Relaxed structures from a DFT study of As on O's site in ZrO2 (Pca21)

They can include metastable forms and reference structures, such as a clean host or a free molecule. Learned potentials proposed many of the starting structures, and made any amorphous part.

A periodic cell (AsO63Zr32, charge +1), relaxed in r2SCAN with forces of up to 0.25 eV/Å left:
96
Lattice="10.5722 0 0 5.2861 -10.1442 0 5.2861 0 -10.1948" pbc="T T T"
Zr 13.36 -6.292 -10.193
O 19.853 -10.006 -9.04
O 9.24 -4.772 -8.966
O 6.723 -0.144 -8.979
O 14.674 -9.973 -8.923
O 17.278 -5.313 -8.907
O 12.019 -5.21 -8.905
O 14.65 -4.917 -8.905
O 11.959 -0.26 -8.941
O 16.619 -7.957 -8.381
O 13.829 -7.318 -8.35
O 5.956 -2.867 -8.39
O 13.908 -2.176 -8.397
O 11.219 -2.986 -8.295
O 8.6 -2.126 -8.304
O 8.868 -7.338 -8.235
As 10.668 -8.041 -8.103
Zr 18.27 -9.051 -7.657
Zr 7.67 -3.835 -7.669
Zr 5.125 -1.127 -7.691
Zr 13.184 -9.102 -7.595
Zr 15.691 -6.266 -7.641
Zr 13.125 -3.847 -7.629
Zr 10.43 -1.238 -7.649
Zr 10.401 -5.684 -7.529
O 9.146 -9.973 -6.395
O 14.5 -9.985 -6.375
O 6.484 -5.258 -6.38
O 14.444 -4.899 -6.362
O 6.582 -0.278 -6.384
O 11.809 -0.181 -6.4
O 11.855 -5.148 -6.273
O 9.08 -4.716 -6.296
O 4.582 -2.199 -5.875
O 7.252 -7.963 -5.83
O 12.599 -8.018 -5.772
O 15.173 -7.269 -5.825
O 7.201 -2.895 -5.803
O 12.518 -2.834 -5.809
O 9.905 -2.139 -5.747
O 9.916 -7.05 -5.617
Zr 10.752 -8.884 -5.202
Zr 16.045 -8.96 -5.096
Zr 8.093 -6.252 -5.084
Zr 13.39 -6.261 -5.077
Zr 5.445 -3.878 -5.097
Zr 8.077 -1.208 -5.095
Zr 13.413 -1.177 -5.105
Zr 10.753 -3.812 -4.986
O 14.622 -9.95 -3.864
O 9.371 -9.92 -3.858
O 11.997 -0.196 -3.865
O 6.707 -5.264 -3.813
O 12.022 -5.252 -3.78
O 9.356 -4.859 -3.773
O 14.649 -4.887 -3.818
O 6.692 -0.18 -3.849
O 5.99 -7.999 -3.252
O 11.283 -7.952 -3.281
O 13.936 -7.256 -3.28
O 6.001 -2.884 -3.261
O 3.374 -2.181 -3.277
O 8.639 -2.211 -3.276
O 8.604 -7.233 -3.219
O 11.317 -2.893 -3.213
Zr 7.807 -8.981 -2.59
Zr 13.032 -8.952 -2.61
Zr 5.137 -6.271 -2.567
Zr 10.406 -6.267 -2.561
Zr 5.14 -1.159 -2.593
Zr 10.394 -1.191 -2.616
Zr 7.77 -3.916 -2.547
Zr 13.093 -3.89 -2.534
O 14.43 -10.002 -1.375
O 1.286 -0.299 -1.36
O 9.174 -9.956 -1.286
O 6.509 -5.294 -1.263
O 11.813 -5.29 -1.263
O 3.887 -4.907 -1.283
O 6.522 -0.192 -1.299
O 9.147 -4.899 -1.247
O 4.533 -7.291 -0.78
O 9.872 -2.203 -0.753
O 7.198 -7.993 -0.742
O 12.522 -7.973 -0.71
O 9.859 -7.273 -0.704
O 1.973 -2.939 -0.667
O 7.217 -2.915 -0.712
O 4.594 -2.185 -0.721
Zr 5.425 -9.058 -0.268
Zr 8.09 -1.197 -0.06
Zr 10.743 -8.977 -0.031
Zr 13.373 -6.244 -0.048
Zr 5.464 -3.88 -0.046
Zr 10.722 -3.907 -0.024
Zr 2.82 -1.198 -0.022

A periodic cell (AsO63Zr32, charge +3), relaxed in r2SCAN with forces of up to 0.47 eV/Å left:
96
Lattice="10.5722 0 0 5.2861 -10.1442 0 5.2861 0 -10.1948" pbc="T T T"
Zr 8.091 -1.173 -10.175
O 11.996 -5.243 -8.952
O 9.23 -4.745 -8.995
O 11.988 -10.078 -8.932
O 14.696 -9.968 -8.898
O 19.991 -9.729 -8.889
O 17.259 -5.28 -8.921
O 14.634 -4.866 -8.93
O 11.995 -0.238 -8.923
O 16.582 -7.937 -8.399
O 13.854 -7.283 -8.406
O 5.973 -2.82 -8.407
O 13.918 -2.096 -8.397
O 11.229 -2.988 -8.334
O 8.574 -2.098 -8.295
O 8.761 -7.297 -8.186
As 10.372 -8.231 -7.658
Zr 15.671 -6.241 -7.66
Zr 10.41 -5.717 -7.653
Zr 7.676 -3.826 -7.671
Zr 13.121 -3.829 -7.655
Zr 13.231 -9.025 -7.571
Zr 18.159 -9.033 -7.588
Zr 5.12 -1.169 -7.598
Zr 10.424 -1.241 -7.64
O 6.493 -5.268 -6.394
O 14.431 -4.904 -6.38
O 9.138 -4.758 -6.37
O 11.734 -0.168 -6.358
O 9.042 -10.054 -6.3
O 14.476 -9.992 -6.335
O 11.838 -5.161 -6.345
O 6.588 -0.315 -6.331
O 9.989 -7.189 -6.004
O 12.506 -7.979 -5.881
O 15.125 -7.303 -5.871
O 12.511 -2.844 -5.862
O 4.581 -2.23 -5.863
O 7.209 -7.944 -5.801
O 7.218 -2.932 -5.791
O 9.893 -2.174 -5.779
Zr 10.771 -9.059 -5.08
Zr 13.381 -6.27 -5.101
Zr 8.088 -6.236 -5.138
Zr 5.443 -3.906 -5.095
Zr 8.106 -1.244 -5.083
Zr 16.004 -8.952 -5.044
Zr 10.767 -3.831 -5.032
Zr 13.359 -1.226 -5.041
O 9.387 -9.988 -3.789
O 14.632 -9.977 -3.811
O 6.727 -5.309 -3.847
O 12.019 -5.262 -3.814
O 9.369 -4.912 -3.844
O 14.651 -4.915 -3.831
O 6.714 -0.205 -3.817
O 12.01 -0.179 -3.822
O 8.694 -7.303 -3.397
O 11.323 -7.945 -3.343
O 13.961 -7.289 -3.302
O 6.006 -2.919 -3.255
O 11.333 -2.882 -3.259
O 3.392 -2.221 -3.261
O 8.667 -2.228 -3.262
O 5.995 -8.001 -3.193
Zr 7.833 -8.967 -2.583
Zr 13.051 -8.959 -2.574
Zr 5.141 -6.263 -2.558
Zr 10.433 -6.27 -2.581
Zr 7.783 -3.927 -2.585
Zr 10.415 -1.207 -2.58
Zr 13.091 -3.906 -2.542
Zr 5.145 -1.21 -2.535
O 9.157 -9.955 -1.25
O 14.463 -9.961 -1.295
O 6.536 -5.261 -1.296
O 11.822 -5.279 -1.28
O 3.892 -4.906 -1.294
O 9.18 -4.879 -1.296
O 1.274 -0.258 -1.317
O 6.526 -0.182 -1.277
O 9.852 -7.282 -0.779
O 7.207 -7.946 -0.745
O 12.517 -7.949 -0.732
O 4.573 -7.243 -0.679
O 1.965 -2.904 -0.688
O 7.222 -2.865 -0.739
O 4.573 -2.165 -0.688
O 9.877 -2.169 -0.723
Zr 5.471 -9.01 -0.253
Zr 5.464 -3.863 -0.085
Zr 10.736 -8.973 -0.029
Zr 8.113 -6.253 -0.038
Zr 13.35 -6.232 -0.049
Zr 10.743 -3.887 -0.04
Zr 8.09 -1.201 -0.049

A periodic cell (AsO63Zr32, charge +3), relaxed in r2SCAN with forces of up to 0.41 eV/Å left:
96
Lattice="10.5722 0 0 5.2861 -10.1442 0 5.2861 0 -10.1948" pbc="T T T"
O 11.98 -10.084 -8.941
O 14.706 -9.972 -8.899
O 20.029 -9.751 -8.902
O 11.962 -5.294 -8.899
O 17.268 -5.292 -8.92
O 14.621 -4.864 -8.925
O 9.265 -4.822 -8.942
O 12.028 -0.217 -8.913
O 16.604 -7.924 -8.381
O 13.862 -7.286 -8.401
O 11.253 -2.957 -8.355
O 5.978 -2.861 -8.402
O 13.931 -2.106 -8.396
O 8.586 -2.118 -8.316
O 8.856 -7.346 -8.18
As 10.396 -8.455 -8.056
Zr 15.67 -6.23 -7.653
Zr 7.697 -3.844 -7.675
Zr 13.097 -3.842 -7.654
Zr 13.24 -9.03 -7.573
Zr 5.142 -1.252 -7.56
Zr 10.425 -1.245 -7.634
Zr 18.148 -9.017 -7.543
Zr 10.391 -5.823 -7.547
O 6.516 -5.279 -6.389
O 14.437 -4.893 -6.375
O 9.161 -4.741 -6.372
O 11.728 -0.161 -6.355
O 9.067 -10.034 -6.343
O 14.472 -9.986 -6.331
O 11.834 -5.156 -6.325
O 6.579 -0.276 -6.347
O 12.507 -7.936 -5.912
O 15.131 -7.291 -5.867
O 12.511 -2.831 -5.863
O 7.202 -7.96 -5.753
O 9.924 -7.101 -5.772
O 7.209 -2.917 -5.821
O 4.584 -2.232 -5.843
O 9.885 -2.166 -5.776
Zr 10.743 -8.939 -5.173
Zr 13.379 -6.259 -5.091
Zr 8.115 -6.246 -5.104
Zr 5.46 -3.926 -5.088
Zr 8.081 -1.227 -5.081
Zr 13.366 -1.198 -5.058
Zr 15.984 -8.948 -5.025
Zr 10.763 -3.824 -5.022
O 14.614 -9.98 -3.813
O 9.386 -9.945 -3.835
O 6.705 -5.3 -3.824
O 12.02 -5.245 -3.806
O 9.354 -4.878 -3.825
O 14.644 -4.895 -3.822
O 6.697 -0.179 -3.834
O 11.998 -0.184 -3.841
O 11.311 -7.939 -3.335
O 8.648 -7.258 -3.299
O 13.956 -7.287 -3.32
O 6.013 -2.898 -3.273
O 3.383 -2.188 -3.267
O 8.651 -2.223 -3.262
O 11.328 -2.882 -3.247
O 5.967 -8.032 -3.146
Zr 7.848 -8.982 -2.606
Zr 13.037 -8.96 -2.587
Zr 5.131 -6.253 -2.561
Zr 10.428 -6.266 -2.584
Zr 7.774 -3.928 -2.575
Zr 5.149 -1.178 -2.571
Zr 10.403 -1.21 -2.588
Zr 13.094 -3.886 -2.54
O 14.445 -9.986 -1.304
O 9.182 -9.945 -1.266
O 6.525 -5.263 -1.273
O 11.827 -5.28 -1.282
O 3.887 -4.89 -1.28
O 9.175 -4.876 -1.282
O 1.315 -0.297 -1.347
O 6.527 -0.192 -1.279
O 7.242 -7.95 -0.766
O 12.522 -7.956 -0.727
O 9.875 -7.261 -0.743
O 4.544 -7.237 -0.739
O 1.968 -2.915 -0.672
O 7.215 -2.888 -0.727
O 4.577 -2.179 -0.707
O 9.876 -2.179 -0.724
Zr 5.505 -8.98 -0.386
Zr 13.347 -6.23 -0.06
Zr 8.075 -1.232 -0.06
Zr 10.749 -8.965 -0.026
Zr 8.11 -6.253 -0.028
Zr 5.449 -3.887 -0.046
Zr 10.74 -3.899 -0.044
Zr 2.829 -1.179 0

A periodic cell (AsO63Zr32, charge +2, atomic moments summing to 0.8 μB), relaxed in r2SCAN with forces of up to 0.26 eV/Å left:
96
Lattice="10.5722 0 0 5.2861 -10.1442 0 5.2861 0 -10.1948" pbc="T T T"
O 9.257 -4.745 -8.954
O 6.744 -0.121 -8.98
O 14.736 -10.001 -8.907
O 11.936 -5.279 -8.911
O 17.228 -5.264 -8.933
O 14.595 -4.872 -8.923
O 12.096 -0.152 -8.93
O 20.101 -9.607 -8.822
O 16.546 -7.941 -8.361
O 13.837 -7.304 -8.383
O 5.967 -2.868 -8.382
O 11.297 -2.9 -8.414
O 13.941 -2.086 -8.395
O 8.605 -7.139 -8.256
O 8.611 -2.125 -8.302
As 10.662 -8.382 -7.969
Zr 7.687 -3.837 -7.672
Zr 13.078 -3.849 -7.664
Zr 13.247 -9.092 -7.612
Zr 18.238 -8.915 -7.585
Zr 15.661 -6.237 -7.649
Zr 10.308 -5.877 -7.591
Zr 5.157 -1.211 -7.591
Zr 10.47 -1.233 -7.627
O 9.108 -9.996 -6.352
O 6.49 -5.271 -6.389
O 11.799 -5.181 -6.359
O 14.417 -4.891 -6.376
O 9.13 -4.756 -6.357
O 11.775 -0.148 -6.378
O 14.5 -9.99 -6.324
O 6.62 -0.326 -6.341
O 12.539 -7.974 -5.884
O 12.503 -2.837 -5.877
O 7.211 -7.958 -5.752
O 15.148 -7.273 -5.834
O 7.221 -2.933 -5.79
O 4.591 -2.212 -5.846
O 9.899 -2.174 -5.783
O 9.891 -7.108 -5.704
Zr 10.757 -8.948 -5.171
Zr 13.367 -6.268 -5.108
Zr 8.096 -6.244 -5.094
Zr 5.444 -3.913 -5.093
Zr 8.097 -1.238 -5.071
Zr 13.375 -1.186 -5.096
Zr 16.007 -8.957 -5.048
Zr 10.759 -3.855 -5.039
O 11.999 -0.196 -3.857
O 14.626 -9.979 -3.802
O 9.375 -9.945 -3.841
O 6.687 -5.299 -3.825
O 12.011 -5.256 -3.82
O 9.345 -4.873 -3.816
O 14.633 -4.899 -3.826
O 6.702 -0.182 -3.832
O 11.303 -7.952 -3.313
O 13.939 -7.285 -3.309
O 8.622 -7.241 -3.253
O 6.003 -2.902 -3.271
O 11.315 -2.893 -3.254
O 3.368 -2.193 -3.285
O 5.967 -8.032 -3.161
O 8.645 -2.22 -3.245
Zr 7.835 -8.988 -2.605
Zr 13.042 -8.965 -2.574
Zr 5.116 -6.268 -2.565
Zr 10.417 -6.272 -2.574
Zr 7.765 -3.937 -2.579
Zr 5.138 -1.183 -2.583
Zr 10.408 -1.22 -2.581
Zr 13.085 -3.898 -2.547
O 1.301 -0.28 -1.361
O 9.179 -9.951 -1.272
O 14.442 -9.987 -1.267
O 6.521 -5.282 -1.281
O 11.806 -5.276 -1.287
O 3.878 -4.91 -1.282
O 9.16 -4.882 -1.274
O 6.518 -0.205 -1.284
O 7.243 -7.972 -0.748
O 12.514 -7.956 -0.731
O 4.554 -7.259 -0.73
O 9.872 -7.257 -0.721
O 1.961 -2.922 -0.685
O 7.224 -2.904 -0.742
O 4.588 -2.2 -0.74
O 9.882 -2.175 -0.711
Zr 5.507 -8.988 -0.327
Zr 5.448 -3.901 -0.066
Zr 8.062 -1.25 -0.058
Zr 10.759 -8.964 -0.024
Zr 8.093 -6.267 -0.018
Zr 13.345 -6.248 -0.018
Zr 10.731 -3.91 -0.038
Zr 2.842 -1.21 -0.019
